compound, space group, theory, result, experimental value
KSbTe2, R-3m, PET-OMAD-S+D3(BJ) (machine-learned potential), VRH shear modulus G 18.44 GPa; polycrystalline Young's modulus (Hill) 46.88 GPa; stiffness matrix element C11 60.62 GPa; stiffness matrix element C12 17.58 GPa; stiffness matrix element C13 24.31 GPa; stiffness matrix element C33 54.00 GPa, -
xenotime-type LuPO4, -, DFT-PBEsol, VRH shear modulus G 72.15 GPa; polycrystalline Young's modulus (Hill) 187.7 GPa; stiffness matrix element C11 293.8 GPa; stiffness matrix element C12 32.66 GPa; stiffness matrix element C13 104.1 GPa; stiffness matrix element C33 381.8 GPa, "shear modulus 73.3 GPa (Hill average of elastic constants measured by Brillouin scattering), Young's modulus 192.1 GPa (Hill average of elastic constants measured by Brillouin scattering), C11 320 GPa (Brillouin scattering), C12 36 GPa (Brillouin scattering), C13 115 GPa (Brillouin scattering), C33 382 GPa (Brillouin scattering)"
Ca3AtI5, R3, PET-MAD-S 1.6+D3(BJ) (machine-learned potential), "VRH shear modulus G 8.55 GPa; polycrystalline Young's modulus (Hill) 21.17 GPa; frequency of the highest optical mode at Γ in the computed cell 209.5 1/cm; E_mix (ref. CaAt2 and CaI2, both P-3m1) 7.830 meV/atom; νH 0.238", -
TaWCN, P-6m2, SevenNet-0 (machine-learned potential), VRH shear modulus G 97.54 GPa; polycrystalline Young's modulus (Hill) 266.4 GPa; stiffness matrix element C11 486.0 GPa; stiffness matrix element C12 277.6 GPa; stiffness matrix element C13 203.4 GPa; stiffness matrix element C33 633.1 GPa, -
AcAg2BSe4, I222, SevenNet-0 (machine-learned potential), VRH shear modulus G 17.71 GPa; polycrystalline Young's modulus (Hill) 47.73 GPa; frequency of the highest optical mode at Γ in the computed cell 517.0 1/cm; νH 0.348; polycrystalline longitudinal elastic wave velocity vl 3.331 km s⁻¹; vt (polycrystal) 1.609 km s⁻¹, -
FePtNi10, C2/m, EAM (force field), "VRH shear modulus G 77.34 GPa; polycrystalline Young's modulus (Hill) 204.0 GPa; frequency of the highest optical mode at Γ in the computed cell 315.0 1/cm; E_mix (ref. FeNi5 and PtNi5, both Cmmm) -6.171 meV/atom; νH 0.319; polycrystalline longitudinal elastic wave velocity vl 5.255 km s⁻¹", -
CsCdSbCl6, P312, PET-OMat-S (machine-learned potential), VRH shear modulus G 4.74 GPa; polycrystalline Young's modulus (Hill) 12.71 GPa; stiffness matrix element C11 24.30 GPa; stiffness matrix element C12 14.40 GPa; stiffness matrix element C13 8.19 GPa; stiffness matrix element C33 14.96 GPa, -
Ca6S5Se, C2/m, PET-OMAD-S (machine-learned potential), VRH shear modulus G 38.94 GPa; polycrystalline Young's modulus (Hill) 95.82 GPa; νH 0.230; polycrystalline longitudinal elastic wave velocity vl 6.177 km s⁻¹; vt (polycrystal) 3.657 km s⁻¹; θD^el 425.3 K, -
Hf5Ni, P4/mmm, MACE-MPA-0 (machine-learned potential), VRH shear modulus G 37.74 GPa; polycrystalline Young's modulus (Hill) 101.5 GPa; stiffness matrix element C11 184.4 GPa; stiffness matrix element C12 65.50 GPa; stiffness matrix element C13 92.02 GPa; stiffness matrix element C33 123.7 GPa, -
Zr2SSeTe2, Imm2, DFT-PBEsol, VRH shear modulus G 15.55 GPa; polycrystalline Young's modulus (Hill) 40.60 GPa; νH 0.305; polycrystalline longitudinal elastic wave velocity vl 3.196 km s⁻¹; vt (polycrystal) 1.692 km s⁻¹; θD^el 185.5 K, -
Sn4Se5S3, Cm, DFT-PBEsol, "VRH shear modulus G 23.23 GPa; polycrystalline Young's modulus (Hill) 57.64 GPa; frequency of the highest optical mode at Γ in the computed cell 295.4 1/cm; E_mix (ref. SnS2 and SnSe2, both Fd-3m) 3.451 meV/atom; νH 0.240; polycrystalline longitudinal elastic wave velocity vl 3.580 km s⁻¹", -
Cd2SbI, I-42d, PET-MAD-S 1.6 (machine-learned potential), VRH shear modulus G 7.37 GPa; polycrystalline Young's modulus (Hill) 20.18 GPa; stiffness matrix element C11 28.83 GPa; stiffness matrix element C12 22.84 GPa; stiffness matrix element C13 22.48 GPa; stiffness matrix element C33 39.60 GPa, -
Zn4N2BrI, R-3m, PET-MAD-S 1.6 (machine-learned potential), VRH shear modulus G 24.31 GPa; polycrystalline Young's modulus (Hill) 67.22 GPa; stiffness matrix element C11 185.4 GPa; stiffness matrix element C12 92.99 GPa; stiffness matrix element C13 45.49 GPa; stiffness matrix element C33 142.4 GPa, -
GeAs2, Pa-3, PET-OMAD-S (machine-learned potential), VRH shear modulus G 33.98 GPa; polycrystalline Young's modulus (Hill) 86.73 GPa; stiffness matrix element C11 104.8 GPa; stiffness matrix element C12 44.41 GPa; stiffness matrix element C44 36.77 GPa; νH 0.276, -
ZrMoV4, F-43m, PET-OMat-S (machine-learned potential), VRH shear modulus G 27.15 GPa; polycrystalline Young's modulus (Hill) 76.91 GPa; stiffness matrix element C11 188.9 GPa; stiffness matrix element C12 135.0 GPa; stiffness matrix element C44 27.27 GPa; νH 0.416, -
Cs4Br3I, Cmmm, DFT-PBEsol, VRH shear modulus G 5.30 GPa; polycrystalline Young's modulus (Hill) 13.83 GPa; νH 0.304; polycrystalline longitudinal elastic wave velocity vl 2.222 km s⁻¹; vt (polycrystal) 1.178 km s⁻¹, -
RbAlSbH, P3m1, DFT-PBEsol, VRH shear modulus G 17.14 GPa; polycrystalline Young's modulus (Hill) 42.50 GPa; stiffness matrix element C11 71.53 GPa; stiffness matrix element C12 22.12 GPa; stiffness matrix element C13 13.24 GPa, -
GdTeF, P4/nmm, DFT-PBEsol, VRH shear modulus G 42.39 GPa; polycrystalline Young's modulus (Hill) 107.8 GPa; stiffness matrix element C11 126.3 GPa; stiffness matrix element C12 64.03 GPa; stiffness matrix element C13 57.45 GPa; stiffness matrix element C33 104.0 GPa, -
Mg3Hf3Cu3Zn2In, Imm2, PET-MAD-S 1.6 (machine-learned potential), "VRH shear modulus G 47.80 GPa; polycrystalline Young's modulus (Hill) 123.8 GPa; frequency of the highest optical mode at Γ in the computed cell 297.3 1/cm; E_mix (ref. MgHfCuZn and MgHfCuIn, both F-43m) -4.459 meV/atom; νH 0.295; polycrystalline longitudinal elastic wave velocity vl 4.383 km s⁻¹", -
VMo, Pm-3m, PET-OMAD-S (machine-learned potential), VRH shear modulus G 50.91 GPa; polycrystalline Young's modulus (Hill) 141.6 GPa; frequency of the highest optical mode at Γ in the computed cell 301.6 1/cm; ΔH_mix from the Im-3m end members Mo and V -129.5 meV/atom; νH 0.390; polycrystalline longitudinal elastic wave velocity vl 5.698 km s⁻¹, -
Y2Ir2In, Immm, PET-OMat-S (machine-learned potential), VRH shear modulus G 34.17 GPa; polycrystalline Young's modulus (Hill) 92.99 GPa; νH 0.360; polycrystalline longitudinal elastic wave velocity vl 3.890 km s⁻¹; vt (polycrystal) 1.817 km s⁻¹; θD^el 218.3 K, -
TiZr5, C2/m, PET-OMat-S (machine-learned potential), VRH shear modulus G 18.46 GPa; polycrystalline Young's modulus (Hill) 51.59 GPa; νH 0.397; polycrystalline longitudinal elastic wave velocity vl 4.131 km s⁻¹; vt (polycrystal) 1.707 km s⁻¹; θD^el 205.2 K, -
Fr2MnI2Cl4, I4/mmm, DFT-PBEsol, VRH shear modulus G 6.64 GPa; polycrystalline Young's modulus (Hill) 16.97 GPa; frequency of the highest optical mode at Γ in the computed cell 340.0 1/cm; maximum spin magnetic moment on a single atom 2.908 μB; νH 0.278; polycrystalline longitudinal elastic wave velocity vl 2.054 km s⁻¹, -
AgGa3As2Te2, P-4m2, DFT (LDA), VRH shear modulus G 24.50 GPa; polycrystalline Young's modulus (Hill) 64.89 GPa; stiffness matrix element C11 96.45 GPa; stiffness matrix element C12 36.25 GPa; stiffness matrix element C13 49.22 GPa; stiffness matrix element C33 92.56 GPa, -